| crystal | symmetry | system | functional | remark | result | measured |
|---|---|---|---|---|---|---|
| GeIn2Te4 | I-4, #82 | - | WC | - | theoretical VBM–CBM gap 0.61 eV | - |
| HgGaBr4 | P-1, #2 | (001)-plane biaxial strain: +1.5% | HSE06+D3 | - | theoretical VBM–CBM gap 3.46 eV | - |
| CSe2 | Cmce | - | HSE06+D3 | without LO-TO splitting | maximum zone-center phonon frequency (no LO-TO splitting) 1336 cm⁻¹ | - |
| Fe3Pt2PdNi6 | Pmm2 | at 2.5 GPa | GGA-PBEsol | - | cell length a 3.601 Å; lattice parameter b 3.636 Å; c-axis length 10.78 Å; volumetric mass density 11.95 g cm⁻³; ⟨d_NN⟩ 2.507 Å; d_min(Pt–first shell) 2.543 Å | - |
| Hf4Nb3C6 | R-3m, #166 | at the lattice parameters of Al4Nb3C6 | r²SCAN | - | density of states N(E) averaged over approximately E_F ± 0.4 eV 0.407 states/eV per atom | - |
| Al7PAs2Sb4 | R3m | at 6 GPa | HSE06 | - | cell volume per atom 24.1 A^3/atom | - |
| V5W4 | P-3m1, #164 | - | PET-OMat-S (machine-learned potential) | - | cell volume per atom 14.6 A^3/atom | - |
| PtNi3 | I4/mmm, #139 | - | GGA-PBEsol | - | net magnetic moment μ 0.61 μ_B/atom | Ni0.75Pt0.25 (alloy): saturation moment per atom = 0.44 μB |
| LiBa2CuP2 | P-6m2, #187 | - | PET-OMat-S (machine-learned potential) | - | compression modulus 48 GPa | - |
| SnPt2S2Se4 | P3m1, #156 | -1.2% [1-100] uniaxial strain | r2SCAN+D3(BJ) | doubtful: the average over energy may be far from the value at the Fermi level itself, and can even change the other way | density of states N(E) averaged over approximately E_F ± 0.2 eV 0.086 states/eV per atom | - |
| 4H-SiC | P63mc | +4.5% shear strain between [1-100] and [11-20] | HSE06 | - | m_e* 0.34 m_0 | unstrained SiC (4H, P63mc): electron mass = 0.36 m_e (300 K) |
| Rh8Cu | I4/mmm, #139 | - | SevenNet-l3i5 (machine-learned potential) | - | Voigt–Reuss–Hill shear modulus 95.84 GPa; aggregate Young's modulus Y (VRH) 254.2 GPa; single-crystal elastic constant C11 404.0 GPa; single-crystal elastic constant C12 119.2 GPa; single-crystal elastic constant C13 207.7 GPa; single-crystal elastic constant C33 313.6 GPa | - |
| MnFe4Co4Ni | P4mm, #99 | +3% uniaxial deformation along [110], cell otherwise fixed | GGA-PBEsol | - | net magnetic moment μ 1.53 μ_B/atom | - |
| ordered Cs2Cd0.5Zn0.5Ge | C2/m, #12 | (001)-plane biaxial strain: -1.5% | HSE06 | - | theoretical VBM–CBM gap 0.86 eV | - |
| Föppl-structure dilithium peroxide | - | (10-10)-plane biaxial strain: -1.5% | HSE06 | - | theoretical VBM–CBM gap 4.71 eV | unstrained LiO (P63/mmc): optical gap = 3.0 eV (powder, 295 K, UV/Vis diffuse reflectance) |
| Li3PO4 | I-42m | - | DD-r2SCANH | - | theoretical VBM–CBM gap 10.34 eV | Li3PO4 (γ, Pnma): band gap = 8.0 eV (single crystal) |
| C6H14O5 | C2, #5 | at p = 1.5 GPa | r2SCAN+D3(BJ) | - | lowest zone-centre optic mode frequency (negative when imaginary) 73.44 cm⁻¹ | - |
| TiNiGe | P-62m | - | r²SCAN | - | cell length a 6.209 Å; c-axis length 3.699 Å; volumetric mass density 7.230 g cm⁻³; ⟨d_NN⟩ 2.460 Å; d_min(Ni–first shell) 2.375 Å; maximum distance from Ni to its first-shell neighbors 2.941 Å | TiNiGe (NiTiSi type, Pnma): density = 7.11 g/cm³ (293 K, X-ray density, X-ray diffraction) |
| TaCu6Al5 | Cmmm, #65 | - | vdW-DF-cx | - | density of states N(E) averaged over approximately E_F ± 0.4 eV 0.387 states/eV per atom | - |
| CrMoP2 | P-6m2, #187 | P-6m2 chemical order, 19% hetero-pairs | vdW-DF-cx | doubtful: it includes the strain energy of another functional's geometry | total energy with respect to the P-6m2 configuration with 12% unlike-atom pairs -0.407 meV per atom | - |
| ordered Mg0.5Zn0.5S0.25Te0.75 | R3m, #160 | - | HSE06 | doubtful: it includes the strain energy of another functional's geometry | formation energy -0.82 eV/atom | - |
| CrRhNi2 | F222 | +2.4% biaxial strain in the (001) plane | r²SCAN | doubtful | net magnetic moment μ 0.00 μ_B/atom | - |
| CrMn2 | Fd-3m, #227 | at the lattice parameters of WMn2 | WC | - | density of states N(E) averaged over approximately E_F ± 0.2 eV 1.652 states/eV per atom; largest local magnetic moment (spin contribution) 0.001 μB | - |
| Sc2MnNi2 | Immm, #71 | - | r²SCAN | not the ground state | formation energy -0.40 eV/atom | - |
| ordered MoS0.5Se1.25Te0.25 | P3m1, #156 | - | PBE0@PBE | - | theoretical min. direct gap 1.452 eV | - |
| CaSnS3 | Cmcm, #63 | - | HSE12+SOC | - | cell volume per atom 21.5 A^3/atom | - |
| zircon (ZrSiO4) | - | (110)-plane biaxial strain: -1% | LDA | - | theoretical VBM–CBM gap 4.63 eV | unstrained ZrSiO4 (I41/amd): band gap = 7.1 eV (estimate from synchrotron-excited luminescence spectra) |
| Ba2HfSe4 | P21/m, #11 | +1.12% [100]/[010] shear strain | GLLB-SC | - | theoretical min. direct gap 3.995 eV | - |
| Nb2Ru3 | I4/mmm, #139 | - | GGA-PBEsol | - | formation energy -0.10 eV/atom | - |
| Y3Ni4Pb4 | Immm, #71 | at the lattice parameters of Y3Ni4Ge4 | LDA | - | density of states N(E) averaged over approximately E_F ± 0.4 eV 0.566 states/eV per atom | - |
| HfPd7 | Fm-3m, #225 | at p = 1.5 GPa | GGA-PBEsol | - | density of states N(E) averaged over approximately E_F ± 0.2 eV 0.894 states/eV per atom | - |
| Zr4W | I4/m | - | PET-OMat-S (machine-learned potential) | - | formation energy 0.07 eV/atom | - |